Computed values

According to DFT-LDA, the (001) facet of tetragonal cadmium(II) selenide (CdSe) (P42/mnm) (10.8 Å film) has an E_vac − E_VBM of 5.81 eV. When CdSe (P63mc) is measured, the ionisation energy is 6.62 eV (photoemission).
At the HSE level, a monoclinic Ni5Ge(100) slab (C2/m) (3.7 Å film) (remark: doubtful: the run may have ended in a false, metastable or unconverged electronic or spin state) shows a net magnetization of 0.66 μB per atom.
At the r2SCAN+rVV10 level, a freestanding sheet of rhombohedral MgSnGe2O6 (R3) (2 layers) shows a calculated bandgap energy of 3.62 eV.
According to PET-MAD-S 1.6 (machine-learned potential), Ba4SbBr5 (C2/m) (remark: without LO-TO splitting) has a highest phonon wavenumber at q = 0 (without LO–TO splitting) of 130 cm^-1.
According to r²SCAN, rhombohedral RhCo3 (R-3m) has a ΔH_f of 0.03 eV atom⁻¹.
At the HSE level, orthorhombic In5Sb3S3 (Pmm2) shows a calculated bandgap energy of 0.52 eV.
At the r2SCAN+SOC level, a tetragonal CaPdGa2Ge(100) slab (I4mm) (6.2 Å film) shows a calculated bandgap energy of 0.00 eV.
According to AM05, a tetragonal Au5Cu(110) slab (P4/mmm) (4.0 Å film) has a surface formation energy of 1.49 J/m².
According to PBEsol+SOC, a tetragonal CoPdNi2(110) slab (P4/mmm) (9.1 Å film) has a density of states within about 0.2 eV of the Fermi energy of 1.308 states/eV per atom, a highest spin moment of any atom of 1.925 μ_B and a largest orbital moment magnitude on any atom of 0.111 μ_B.
At the r²SCAN level, a rhombohedral TiNbMo4Ru2(11-20) slab (R-3m) (8.8 Å film) shows an E_vac − E_F of 4.58 eV.
According to GGA-PBEsol, the Sb(Sn) defect in trigonal La3Pd2NiSn3 (P31m) (1 in 9) has a density of states within about 0.4 eV of the Fermi energy of 0.481 states/eV per atom.
At the HSE level, a thin film exposing the (101) face of Rh5Zn (about 10 Å thick ({331} on the underlying cubic axes), with Pt for the outermost Rh) shows a density of states within about 0.2 eV of the Fermi energy of 0.709 states/eV per atom.